Simulation summary

Within PBEsol, ordered W0.5Mo0.5Pd2 (P4/mmm) is found to have a cell volume per atom of 14.7 Å³/atom.
SnPtS3Te (P3m1) was studied in r2SCAN+rVV10, where its cell volume per atom equals 23.0 Å³/atom.
BiNbO4 (P2/c) was studied in PBEsol, where its cell volume per atom equals 13.0 Å³/atom. Measurements on BiNbO4 (P-1) find a volume of 13.55 Å³/atom (diffraction).
Within HSE06, IrMn3Ag2 intermetallic (Pm) (remark: doubtful) is found to have a cell volume per atom of 16.3 Å³/atom.
cubic LaAlO3 (Pm-3m) (+1% biaxial strain in the (001) plane) was studied in PBEsol+D3(BJ), where its cell volume per atom equals 10.7 Å³/atom. As measured, unstrained LaAlO3 (Pm-3m) has a volume of 11.11 Å³/atom (diffraction).
ZrCo5 (P6/mmm) was studied in HSEsol (remark: doubtful), where its cell volume per atom equals 13.0 Å³/atom.
Ga4AsTe3 (Cmmm) was studied in PET-OMAD-S (machine-learned potential), where its cell volume per atom equals 22.9 Å³/atom.
Within PET-MAD-S 1.6 (machine-learned potential), Ga5BN5P (Cm) is found to have a cell volume per atom of 11.6 Å³/atom.
Within PBEsol, lanthanum iridium boride (LaIr3B) (Pm-3m) is found to have a cell volume per atom of 15.5 Å³/atom.
antiperovskite Ba3SnO (Pm-3m) (+2.4% biaxial strain in the (110) plane) was studied in PBEsol, where its cell volume per atom equals 32.4 Å³/atom. Measurements on unstrained Ba3SnO (Pm-3m) find a volume of 32.34 Å³/atom (diffraction).
Within PBEsol, Au5Co intermetallic (Cmmm) (AFM stacking of FM (110) layers) is found to have a cell volume per atom of 16.1 Å³/atom.
Fe4Co6Pd5Pt intermetallic (P-1) was studied in EAM (force field), where its cell volume per atom equals 12.7 Å³/atom.
Within MACE-MPA-0 (machine-learned potential), ordered BaIn2.5Al1.5 (P-4m2) (biaxial ε∥ = -1.5%, (001) plane) is found to have a cell volume per atom of 27.7 Å³/atom.
Kr (P63/mmc) (at 0.5 GPa) was studied in r2SCAN+D3(BJ), where its cell volume per atom equals 41.6 Å³/atom.
Within r²SCAN, barium iridium oxide (BaIrO2) (Cmcm) (biaxial ε∥ = -1%, (010) plane) is found to have a cell volume per atom of 17.0 Å³/atom.
Mg4SiGe3P2As6 (P1) (+0.75% uniaxial strain along [001]) was studied in r²SCAN, where its cell volume per atom equals 23.7 Å³/atom.
GaAl6Sb4As3 (R3m) (biaxial ε∥ = +3%, (0001) plane) was studied in r²SCAN, where its cell volume per atom equals 27.7 Å³/atom.
Within vdW-DF, tetragonal ZrO2 is found to have a cell volume per atom of 12.0 Å³/atom. Experimentally, ZrO2 (P42/nmc) has a volume of 11.13 Å³/atom (diffraction).
Within rVV10, C5H4Br2OS2 (C2/c) (under an applied pressure of 4 GPa) is found to have a cell volume per atom of 12.6 Å³/atom. As measured, C5H4Br2OS2 (C2/c) at ambient pressure has a volume of 15.00 Å³/atom (100 K, diffraction).
Within EAM (force field), NiAgCo3 intermetallic (Cm) is found to have a cell volume per atom of 12.5 Å³/atom.
Within r2SCAN+SOC, aluminum indium gallium nitride (Al4InGaN2) (P-6m2) is found to have a cell volume per atom of 13.5 Å³/atom.
Rh4PdNi intermetallic (Amm2) was studied in PBEsol, where its cell volume per atom equals 13.3 Å³/atom.
LiNbCoAl (F-43m) (-2.4% uniaxial strain along [110]) was studied in PET-OMat-S (machine-learned potential), where its cell volume per atom equals 13.1 Å³/atom.
Within r²SCAN, barium hafnium oxide (Ba5Hf4O13) (I4/mmm) (ε_[001] = -1%, uniaxial) is found to have a cell volume per atom of 15.0 Å³/atom.
Al4Bi2SeS (I-4m2) was studied in SevenNet-0 (machine-learned potential), where its cell volume per atom equals 22.7 Å³/atom.
indium hafnium tungsten oxide (In4Hf2WO12) (P1) was studied in r²SCAN, where its cell volume per atom equals 12.2 Å³/atom.
Mg5PdIn intermetallic (P4/mmm) was studied in PBEsol, where its cell volume per atom equals 20.9 Å³/atom.
Within PET-OMat-S (machine-learned potential), keatite (SiO2) is found to have a cell volume per atom of 14.5 Å³/atom. As measured, it has a volume of 13.22 Å³/atom (293 K, diffraction).
δ-Pd2Al3 was studied in PBEsol, where its cell volume per atom equals 15.8 Å³/atom.
Within r²SCAN, potassium cadmium tin iodide (K2CdSnI6) (R3) (biaxial ε∥ = +1%, (0001) plane) is found to have a cell volume per atom of 43.1 Å³/atom.
Within PBEsol, ScMnTiSi2 (C2/m) is found to have a cell volume per atom of 14.9 Å³/atom.
Within rVV10, TaMnSe5 (P21/m) (+0.75% uniaxial strain along [010]) (remark: not the ground state) is found to have a cell volume per atom of 22.6 Å³/atom.